When the (100) surface of Sc4InN5 (space group C2/m) (4.6 Å film) is calculated with PBEsol, the work function is 3.66 eV.
We ran revPBE+D3(BJ) on CuPt-ordered GaAlAs2 (space group R3m) (remark: doubtful: it includes the strain energy of another functional's geometry) and found that its E_form is -0.33 eV per atom.
When the (111) facet of palladium (Pd) (space group Fm-3m, no. 225) (film 18.2 angstroms in thickness) is calculated with PBE, the electronic DOS in a window of about ±0.2 eV centered on the Fermi energy is 2.264 states/eV per atom.
We ran PBEsol on a strontium atom occupying a lanthanum lattice site in LaN3O6 (space group R3m, no. 160) (1 out of 5) and found that its unit-cell edge length a is 10.36 Å, its unit cell dimension c is 4.274 Å, its doped-site bond distance d_avg, averaged over the 9 nearest neighbours is 2.647 Å and its volume change per atom is 0.749 %.
When the (110) facet of tin disulfide (SnS2) (space group I-42d, no. 122) (film 7.8 angstroms in thickness) is calculated with HSE06@PBE, the IP is 7.27 eV. In experiments on SnS2 (P-3m1), the ionisation energy is 6.54 eV.
We ran PBE on the (0001) surface of TaGe2 (space group P6222) (11.4 Å film) and found that its work function is 4.34 eV.
When an arsenic atom occupying a sulfur lattice site (next to 2 Zr) in calcium zirconium sulfide (CaZrS3) (space group Pnma, no. 62) (1 out of 24) is calculated with PBEsol, the unit-cell edge length a is 8.071 Å, the b is 3.717 Å, the unit cell dimension c is 13.94 Å, the doped-site bond distance d_avg, averaged over the 2 nearest neighbours is 2.670 Å and the volume change per atom is -0.070 %.
We ran PBE on the (100) surface of Hf2Zr2AuCu (space group C2/m) (16.9 Å film) and found that its theoretical energy band gap is 0.00 eV.
When the ordered Sc0.6Al0.4N (110) surface (space group I4/mmm, no. 139) (film 8.7 angstroms in thickness) is calculated with PBEsol, the theoretical energy band gap is 0.84 eV.
When ZrSnGe2O8 (space group C222) is calculated with PBEsol, the εs is 13.5.
We ran PBE on the zinc-blende boron phosphide (110) surface (film 11.3 angstroms in thickness) and found that its IP is 5.55 eV.
We ran r2SCAN on the rock-salt titanium carbide (001) surface (film 10.7 angstroms in thickness) and found that its surface energy per unit area is 1.80 J/m^2. As measured, TiC (Fm-3m) has a mean surface energy of 1.19 J/m² (polycrystal).
When Al6As3PSb2 (space group Cm, no. 8) is calculated with PBE, the average distance d_avg from P to the 4 nearest atoms is 2.404 Å and the average distance d_avg from Sb to the 4 nearest atoms is 2.645 Å.
We ran revPBE+D3 on the CsCl-type cesium iodide (110) surface (space group Pm-3m, no. 221) (film 6.6 angstroms in thickness) and found that its IP is 4.91 eV. As measured, CsI (Pm-3m) has an ionisation energy of 6.45 eV (photoelectric threshold).
When a two-dimensional structure of zinc tungstate (ZnWO4) (space group C2/c, no. 15) (1 ML) is calculated with CHGNet 0.3.0+D3(BJ) (machine-learned potential), the cleavage energy is 0.41 J/m^2.
When Te substituting for Cl in PbClI (space group Pnma) (1 in 8) is calculated with PBE, the M_tot per cell is 0.999 μ_B and the largest atomic spin magnetic moment is 0.320 μ_B.
We ran PBEsol on an indium atom occupying a germanium lattice site in GeO4Ti (space group Cmmm, no. 65) (12.5% In substitution) and found that its unit-cell edge length a is 6.449 Å, its b is 6.447 Å, its unit cell dimension c is 2.928 Å, its doped-site bond distance d_avg, averaged over the 6 nearest neighbours is 2.102 Å and its volume change per atom is 2.182 %.
We ran SevenNet-l3i5+D3(BJ) (machine-learned potential) on N substituting for S in Sn2SSe3 (space group P3m1) (1 in 4) and found that its ΔE_sub is 2.69 eV.
We ran PBE on GeHfO8TiZr (space group Pmmm, no. 47) and found that its E_form is -2.85 eV per atom.
We ran PET-MAD-S 1.6 (machine-learned potential) on a molybdenum atom occupying a tungsten lattice site in C4Ta2WZr (space group Cmmm, no. 65) (1 out of 4) and found that its ΔE_sub is -0.26 eV.
We ran SevenNet-l3i5 (machine-learned potential) on a neutral oxygen vacancy in cadmium oxide (CdO) (space group Fm-3m, no. 225) (32-atom supercell, O-rich conditions) and found that its defect formation energy is 2.87 eV.
When the N2NbTi (001) surface (space group I4_1/amd, no. 141) (film 6.4 angstroms in thickness) is calculated with optB88-vdW, the electronic DOS in a window of about ±0.2 eV centered on the Fermi energy is 0.524 states/eV per atom.
When CN3Zr4 (space group C2/m, no. 12) is calculated with r2SCAN, the unit-cell edge length a is 5.661 Å, the b is 3.270 Å, the unit cell dimension c is 10.83 Å, the volumetric mass density is 7.051 g/cm³, the average nearest-neighbour interatomic distance is 2.299 Å and the average distance d_avg from Zr to the 6 nearest atoms is 2.311 Å.
We ran r2SCAN on fergusonite yttrium niobate and found that its atomic volume is 12.3 Å^3/atom. Experimentally, it has a volume of 12.36 Å³/atom (diffraction).
When MoNb3S3Se2Te3 (space group Pm, no. 6) is calculated with PBE+D3(BJ), the average distance d_avg from Mo to the 6 nearest atoms is 2.542 Å and the average distance d_avg from Nb to the 6 nearest atoms is 2.632 Å.
When the (10-10) surface of hcp Hf (space group P63/mmc) (5.5 Å film) is calculated with PBE, the work function is 3.98 eV. When Hf (P63/mmc) is measured, the work function is 3.53 eV (Richardson plot, bulk metal, thermionic emission).
We ran r2SCAN on an iron atom occupying a nickel lattice site in BCoNi (space group Ima2, no. 46) (1 out of 8) and found that its electronic DOS in a window of about ±0.4 eV centered on the Fermi energy is 0.656 states/eV per atom, its degree of spin polarisation around EF is -54.90 %, its M_tot per cell is 15.16 μ_B and its largest atomic spin magnetic moment is 2.708 μ_B.
We ran r2SCAN on a neutral arsenic vacancy (site 2 of 2) in aktashite (As4Cu6Hg3S12) (25-atom cell, μi = μi(pure element)) (remark: doubtful: it includes the strain energy of another functional's geometry) and found that its defect formation energy is 1.70 eV.
We ran LDA on rhombohedral K2O3Sn2 and found that its atomic volume is 19.8 Å^3/atom. In the lab, it shows a volume of 21.28 Å³/atom (diffraction).
When the (100) facet of chromium tantalate (CrTaO4) (space group Pmn2_1, no. 31) (film 9.1 angstroms in thickness) is calculated with WC (remark: doubtful: it includes the strain energy of another functional's geometry), the surface energy per unit area is 1.37 J/m^2.
When a two-dimensional structure of ordered SnS1.5Se0.5 (space group Pm, no. 6) (1 ML) is calculated with HSE06@PBE, the theoretical energy band gap is 1.78 eV.
When SrPd5 (space group P6/mmm) is calculated with MACE-MPA-0 (machine-learned potential), the E_form is -0.38 eV per atom.